With vdW-DF2, we obtain for WMo₂Al (P4₂/mmc) a cell volume per atom of 16 Å3/atom. With PET-OMAD-S (machine-learned potential), we obtain for W₂Os₄GaSn (P4/mmm) a cell volume per atom of 15 Å3/atom. With OFR2, we obtain for Sc₃Hf (Pmmn) a cell volume per atom of 23 Å3/atom. With DFT-HSE06, we obtain for La₂Fe₂CoPtB₄ (C222) a cell volume per atom of 14 Å3/atom. Calculations on MgZrNi₂Bi₂ (I4̄2d) with PET-OMat-S (machine-learned potential) yield a cell volume per atom of 20 Å3/atom. With MACE-MPA-0 (machine-learned potential), we obtain for NbWTi₂C₄ (C2/m) a cell volume per atom of 11 Å3/atom. Calculations on PtAg5 (P4/mmm) with EAM (force field) yield a cell volume per atom of 16 Å3/atom. With PET-OMAD-S (machine-learned potential), we obtain for Nb3S (Pm-3n) a cell volume per atom of 16 Å3/atom. With DFT-PBEsol, we obtain for LaNi₂In (Pmma) a cell volume per atom of 19 Å3/atom. Calculations on Pu2TaRh9 (P-3m1) with DFT-PBEsol (remark: doubtful: a missing or small moment may come from starting with too little spin, or none) yield a cell volume per atom of 15 Å3/atom. Calculations on RhPtGe₂ (Pmn2₁) with PET-OMat-S (machine-learned potential) yield a cell volume per atom of 16 Å3/atom. With DFT (LDA), we obtain for HfInSe₂ (R3m) a cell volume per atom of 24 Å3/atom. With EAM (force field), we obtain for NiAl4 (I4/mmm) a cell volume per atom of 14 Å3/atom. Calculations on rock salt NaCl (Fm3̄m) with DFT-r2SCAN yield a cell volume per atom of 22 Å3/atom. As measured, it has a volume of 22.43 Å³/atom (298 K, diffraction). Calculations on Y₄CoPd (C2/c) with r²SCAN+rVV10 yield a cell volume per atom of 25 Å3/atom. Calculations on AgInSe₂ (R3m) with r²SCAN+D3(BJ) yield a cell volume per atom of 28 Å3/atom. In the lab, AgInSe2 (I-42d) shows a volume of 27.00 Å³/atom (diffraction). Calculations on VMnFeGa (F-43m) with DFT-r2SCAN (remark: doubtful) yield a cell volume per atom of 13 Å3/atom. With PET-OMat-S (machine-learned potential), we obtain for CrPdPt₃ (Cm) a cell volume per atom of 15 Å3/atom. Calculations on LaRh2O6 (P-31m) with DFT-PBEsol yield a cell volume per atom of 13 Å3/atom. Calculations on GaNbO₄ (C2/m) with DFT-r2SCAN yield a cell volume per atom of 12 Å3/atom. In experiments on GaNbO4 (C2), the volume is 12.59 Å³/atom (diffraction). Calculations on Ta₂NbMo₁₃ (P4/mmm) with r²SCAN+D3(BJ)-ATM yield a cell volume per atom of 16 Å3/atom. With SevenNet-0 (machine-learned potential), we obtain for RbCrSe2 (P-3m1) a cell volume per atom of 25 Å3/atom. Calculations on Ag2Cu4Al (R3m) with PET-OMat-S (machine-learned potential) yield a cell volume per atom of 14 Å3/atom. Calculations on KCO (I4/mmm) with DFT-PBEsol yield a cell volume per atom of 16 Å3/atom. Calculations on Mg2Pb2Se3Te (P1) with DFT-r2SCAN yield a cell volume per atom of 27 Å3/atom. With DFT-r2SCAN, we obtain for ScAl₂Te₄ (Imma) a cell volume per atom of 29 Å3/atom. Calculations on BaMgPH (P3m1) with DFT-r2SCAN yield a cell volume per atom of 21 Å3/atom. Calculations on Hf2ZrTi3Sn3 (Amm2) with r²SCAN+SOC yield a cell volume per atom of 21 Å3/atom. Calculations on BV₂ (P3̄m1) with r²SCAN-L yield a cell volume per atom of 11 Å3/atom. Calculations on HfZr₄CN₄ (Imm2) with DFT-PBEsol yield a cell volume per atom of 12 Å3/atom. With DFT-r2SCAN, we obtain for MgLu₂TiO₆ (R3̄) a cell volume per atom of 11 Å3/atom. Calculations on K2TlCl3 (Immm) with DFT-r2SCAN yield a cell volume per atom of 32 Å3/atom.